Computed values

* Sc2CI2 in P-3m1: r2SCAN+D3(BJ) energy of formation -1.3 eV per atom
* Sr2NI in R-3m: DFT (PBEsol) volume 26 Å³ per atom [experiment: volume = 26.83 Å³/atom (diffraction)]
* LiSr2AgP2 in P-6m2: r2SCAN meta-GGA volume 23 Å³ per atom
* Li2HgSiSe3Te in Cc: MACE-MPA-0 (machine-learned potential) bulk modulus 27 GPa
* Nb5Rh intermetallic in C2/m: MACE-MPA-0 (machine-learned potential) bulk modulus 215 GPa
* C16H28N2O2Zn in C2: rVV10 volume 9 Å³ per atom [experiment: volume = 8.84 Å³/atom (110 K, diffraction)]
* Sr2In intermetallic in P-62m: DFT (PBEsol) elastic constant C44 16.57 GPa, Poisson's ratio (Hill average) 0.311, longitudinal speed of sound in a polycrystal 2.929 km/s, transverse speed of sound in a polycrystal 1.535 km/s, elastic Debye temperature 151.3 K
* Hf3Pd2Sn3 intermetallic in P-62m: PBEsol+DMFT largest lasting moment of a d shell in the paramagnet 0.000 μB, largest instantaneous moment of a d shell 0.787 μB, mass enhancement of the quasiparticles 1.006
* β-diuranium trinitride: OFR2 energy of formation -1.6 eV per atom [experiment: U2N3 (Ia-3): formation enthalpy = -169 kcal/mol (298 K)]
* CrCo4Rh2Pd in P-4m2: PET-OMat-S (machine-learned potential) energy of formation 0.1 eV per atom
* Rb2TiWN4 in I-4, on the lattice of K2TiWN4: MS-PBEl calculated smallest direct gap 2.143 eV
* Mo3S5Se in P3m1: GFN1-xTB (tight binding) (remark: doubtful: it relaxed to a cell whose proportions differ from the given one's by over 8%) lowest optical phonon at the zone centre (negative if imaginary) 20.51 cm⁻¹
* La2YScO6 (lanthanum yttrium scandium oxide) in P21/c, (001) in-plane biaxial strain of +1.6%, no out-of-plane cell relaxation: HSE06 hybrid DFT mean distance to the nearest neighbour 2.208 Å, shortest distance from Y to its first shell of neighbours 2.259 Å, longest distance from Y to its first shell of neighbours 2.277 Å
* PtPd2Au intermetallic in P4/mmm: PET-OMat-S (machine-learned potential) bulk modulus 173 GPa
* La2ScAlO6 (lanthanum scandium aluminum oxide) in P-6m2: HSE06 hybrid DFT volume 17 Å³ per atom
* chalcopyrite cadmium silicon diarsenide, -0.75% equibiaxial strain in (100): r2SCAN meta-GGA hole mass (harmonic mean over directions) 0.164 m_e, energy relative to the unstrained cell 0.952 meV/atom, mean in-plane stress, positive in tension -0.768 GPa